Computed values

crystal	symmetry	system	functional	remark	result	experimental value
NiPd₂Zn	I4/mmm	-	DFT-r2SCAN	-	V/N 13.4 Å^3/atom	-
NaCu₂O₂	Pnma	-	DFT-r2SCAN	-	max. atomic moment 0.60 μ_B; volume magnetization μ0M 0.00 T; min(E_non-FM) − EFM -5 meV per magnetic atom	ordered moment 0.56 μB (orthorhombic, powder, for Cu, neutron diffraction)
Cs5GeO3(NH)(NH2)	C2/m	-	DFT-r2SCAN	-	density 4.49 g/cm³; cohesive energy 3.35 eV per atom	-
Sr2MgAlN3	P21/c	-	DFT-r2SCAN	-	E_form -1.05 eV per atom	-
CaRuSb₂Te₆	P1̄	-	DFT-r2SCAN	-	magnetization M 0.00 μB per atom	-
AlV₂O₄	Imma	-	r²SCAN+U	-	E_form -2.65 eV per atom	-
Cr₂Se₃	Pbcn	-	r²SCAN+rVV10	-	V/N 19.3 Å^3/atom	Cr2Se3 (R-3): volume 19.49 Å³/atom (diffraction)
InGaGeTe	Pmma	(111) slab	r²SCAN+rVV10	-	valence band maximum below the vacuum level 4.44 eV	-
SmPtGeBr7	P21/m	-	r²SCAN+rVV10	-	V/N 31.3 Å^3/atom	-
LaTiAs₂	P2/m	-	r²SCAN+rVV10	the magnetic order is undecided	magnetization M 0.05 μB per atom	-
Lu₂Ta₃ReRu₉Sn₅	I4̄m2	-	DFT-r2SCAN	-	E_form -0.46 eV per atom	-
FeSc₂AlO₆	P6̄m2	-	r²SCAN+U	-	energy gain of the lowest magnetic state found (collinear or noncollinear) over the trial's own order 16.5 meV per magnetic atom; energy lowering due to spin noncollinearity with the structure frozen 21.6 meV per magnetic atom; angle between the nearest non-collinear spins 120 degrees; energy gain of noncollinear order over the lowest collinear state 16.5 meV per magnetic atom; noncoplanar stabilization energy relative to the most stable coplanar or collinear spin configuration 0.0 meV per magnetic atom; stabilisation of the most favourable collinear or non-collinear magnetic structure with respect to FM 256 meV per magnetic atom	-
TlPb2BiO4	Pmn21	-	DFT-HSE06	-	calculated Eg 2.84 eV	-
Zr₂SiN₄	P2₁/c	-	DFT-r2SCAN	-	density 5.71 g/cm³; decomposition energy ΔEd (compound minus competing phases) 116 meV/atom; cohesive energy 6.54 eV per atom	-
Co₃Ni₄Pt	P4/mmm	-	DFT-r2SCAN	-	E_form -0.03 eV per atom	-
C15b MgCu₄Sn	-	(311) slab	DFT-r2SCAN	-	specific surface energy 1.39 J m-2	-
Ti₃MnN	Pm3̄m	double counting: fixed, bands: r2scan, kelvin: 600	r²SCAN+DMFT at 600 K with a fixed double counting	-	minimum of the magnetic-ion character at the VBM and at the CBM (DMFT, 0 if gapless or if the gap is set by a wide band) 0.00 %	-
ScFe3Si2	P6/mmm	-	DFT-r2SCAN	-	shear modulus 105 GPa; Young's modulus E 256 GPa	-
VCuSi2	Pmma	-	DFT-r2SCAN	-	V/N 12.5 Å^3/atom	-
beta-MgMoO₄	-	-	DFT-r2SCAN	-	V/N 13.4 Å^3/atom	volume 13.23 Å³/atom (293 K, diffraction)
ScSe₂	C2/m	-	AFQMC on cohesion (against r²SCAN)	-	ΔE_coh (AFQMC − DFT) -0.01 eV per atom	-
Fe6Ga2B	Pnnm	(012) surface	DFT-r2SCAN	-	work function φ 4.29 eV	-
Zn₂Ni₂O₅	C2/m	-	r²SCAN+U	-	E_form -1.23 eV per atom	-
Fe₇B₃	P6₃mc	(112̄0) slab	DFT-r2SCAN	-	specific surface energy 2.68 J m-2	-